DFT results

r2SCAN meta-GGA gives LiIrSe₂ (lithium iridium selenide) in No. 164 a static dielectric constant ε0 of 17.

r2SCAN meta-GGA gives cubic double perovskite NbAlSr₂O₆ a static dielectric constant ε0 of 26. As measured, it has a static permittivity of 18.7 (polycrystal, 90 K, capacitance bridge).

GGA-PBEsol gives K₃TeO₃F₃ in No. 146 a static dielectric constant ε0 of 7.

GGA-PBEsol predicts that MgCaLi₂Br₄Cl₂ in No. 1 has a static dielectric constant ε0 of 9.

GGA-PBEsol predicts that AlNbO₄ (aluminum niobium oxide) in No. 13 (-1% biaxial strain parallel to (100)) has a static dielectric constant ε0 of 22. In experiments on unstrained AlNbO4 (C2/m), the static permittivity is 12 (ceramic, at microwave frequency).

GGA-PBEsol gives Mo2WN6 in C222 (remark: doubtful) a static dielectric constant ε0 of 40.

GGA-PBEsol gives Mg2SiGeN4 in Pc a static dielectric constant ε0 of 9.

r2SCAN+D3(BJ) predicts that Hf₃GeO₈ in No. 121 has a static dielectric constant ε0 of 22.

r2SCAN+D3(BJ) predicts that NaAlH₄ (sodium aluminum hydride) in No. 63 has a static dielectric constant ε0 of 6.

r2SCAN+D4 gives MgZn₃Se₄ (magnesium zinc selenide) in No. 215 (using the MgZn₃S₄ cell parameters) a static dielectric constant ε0 of 7.

GGA-PBEsol predicts that SrCaBi₂O₆ (strontium calcium bismuth oxide) in No. 146 (-0.75% biaxial strain parallel to (101̄0)) has a static dielectric constant ε0 of 20.

GGA-PBEsol predicts that Ruddlesden-Popper TiSr₂O₄ in No. 139 has a static dielectric constant ε0 of 59. Measurements on it find a static permittivity of 37.4 (Ruddlesden-Popper n=1, ceramic, 300 K, dielectric measurement).

r2SCAN meta-GGA gives Na4GaICl4 in C2/m a static dielectric constant ε0 of 17.

r2SCAN meta-GGA predicts that BeZn₄S₅ (beryllium zinc sulfide) in No. 119 has a static dielectric constant ε0 of 8.

r2SCAN meta-GGA gives AcKSe₂ (actinium potassium selenide) in No. 166 (-1% biaxial strain parallel to (0001)) a static dielectric constant ε0 of 11.

r2SCAN meta-GGA predicts that NaLuP2O6 in R3 has a static dielectric constant ε0 of 9.